HSE06 gives Tl$_2$HgMnBr$_6$ [P-1] a calculated band-gap energy of 2.05 eV.
When MgZn3O4 (alloy, P63mc) is measured, the band gap is 3.83 eV (film, optical absorption). GW (G0W0 from r²SCAN) predicts that MgZn3O4 [Pmn21] has a calculated band-gap energy of 3.83 eV.
HSE06 predicts that NaICl$_2$ [R-3m] has a calculated band-gap energy of 2.26 eV.
HSE06 predicts that CsTcF$_5$ [Pmc2$_1$] has a calculated band-gap energy of 4.23 eV.
HSE06 predicts that Sb$_2$P$_5$O$_{16}$ [Pc] has a calculated band-gap energy of 1.41 eV.
HSE06 gives LiSnAsF$_6$ [P3] a calculated band-gap energy of 5.19 eV.
HSE06 gives C$_{28}$H$_{46}$Ni [P-1] a calculated band-gap energy of 3.09 eV.
HSE06 gives PtAlTeO$_6$ [P4$_2$nm] a calculated band-gap energy of 0.00 eV.